## ordered Ge0.25Si0.75O2 (space group #12)
HSE06@PBE results
calculated smallest direct gap: 5.541 eV

## Al3B5As8 (space group #6)
PBE+D3(BJ) results
density of states within about 0.4 eV of the Fermi level: 0.235 states/eV per atom

## CsFeS2 (space group Immm), +0.5% uniaxial strain along [010]
r2SCAN+rVV10 results
net magnetic moment: 0.00 μB/atom

## Sc2GaN3 (space group #164)
SevenNet-l3i5 (machine-learned potential) results
elastic constant C44: 68.09 GPa
Poisson's ratio (Hill average): 0.318
longitudinal speed of sound in a polycrystal: 7.617 km/s
transverse speed of sound in a polycrystal: 3.934 km/s
elastic Debye temperature: 590.6 K

## lanthanum scandium oxide (space group #156), under 8 GPa
PBE results
mean electron effective mass: 1.08 m_e

## yttrium hexaboride (space group #221)
PBE results
remark: without LO-TO splitting
highest zone-center phonon frequency: 1331 cm-1

## CePbAl2O6 (space group #155), ε_biax = -1.2% in the (0001) plane
PBE results
hole mass (harmonic mean over directions): 1.650 m_e
energy relative to the unstrained cell: 4.438 meV/atom
mean in-plane stress, positive in tension: -5.051 GPa

## stannous oxide, isolated sheet, biaxially strained in plane by +2.4%
WC results
ionization energy: 5.16 eV

## Sr2RuSnO6 (space group #87), +0.8% uniaxial strain parallel to [001]
PBEsol results
mean transverse strain: -0.246 %

## PdSeS (space group #14), ε_biax = +1% in the (001) plane, all other strains zero
rev-vdW-DF2 results
energy relative to the unstrained cell: 1.447 meV/atom
mean in-plane stress, positive in tension: 1.263 GPa

## GeSn2 (space group #164), under 4.5 GPa
PBE results
lattice constant a: 4.362 Å
lattice constant c: 10.72 Å
density: 5.827 g/cm³
mean distance to the nearest neighbour: 2.623 Å
shortest distance from Ge to its first shell of neighbours: 2.610 Å
longest distance from Ge to its first shell of neighbours: 2.648 Å

## HfGeSi2O8 (space group #119), ε_biax = +0.8% in the (001) plane
PBE0@PBE results
calculated smallest direct gap: 3.550 eV

## scandium orthoniobate (space group #115)
HSE06 results
calculated smallest direct gap: 3.546 eV
measured: ScNbO4 (monoclinic wolframite-type, P2/c): band gap = 4.8 eV (powder, UV-vis diffuse reflectance)

## HgTe (space group F-43m), on the lattice of CdTe
PET-OMAD-S (machine-learned potential) results
bulk modulus: 40 GPa
measured: unstrained HgTe (zincblende, F-43m): bulk modulus = 42.3 GPa

## Mg2Zn3STe4 (space group #8)
PET-MAD-S 1.6 (machine-learned potential) results
remark: without LO-TO splitting
highest zone-center phonon frequency: 307 cm-1

## Li2ScAlO4 (space group #164)
revPBE results
lowest optical phonon at the zone centre (negative if imaginary): -163.3 cm⁻¹

## Hf2Zr3Ti3N8 (space group P2/m)
SevenNet-l3i5 (machine-learned potential) results
bulk modulus: 251 GPa

## NaAsSeTe (space group #160), lattice parameters set to NaSbSeTe values
PBEsol results
lowest optical phonon at the zone centre (negative if imaginary): 40.04 cm⁻¹

## TaNbP2 (space group Cc)
PET-MAD-S 1.6+D3(BJ) (machine-learned potential) results
volume: 15.6 Å³/atom

## InGa3Se3S (space group #156), +1% uniaxial strain parallel to [0001]
PBE0 results
calculated smallest direct gap: 2.420 eV

## W3MoSe7Te (space group Cm), +1.12% shear strain between [001] and [010]
rVV10 results
remark: doubtful: the k-points may have missed a band edge, or a crossing of bands
mean electron effective mass: 0.60 m_e

## Co3Fe (space group #221)
PBEsol results
density: 9.106 g/cm³
mean distance to the nearest neighbour: 2.466 Å
lattice constant a: 3.488 Å
mean distance from the Co site to its 12 nearest neighbours: 2.466 Å

## NbWTi2O8 (space group #10), ε_biax = -1% in the (010) plane
PBE results
volume: 11.1 Å³/atom

## L12 Ni3Mn (space group Pm-3m)
PBEsol results
lowest optical phonon at the zone centre (negative if imaginary): 220.9 cm⁻¹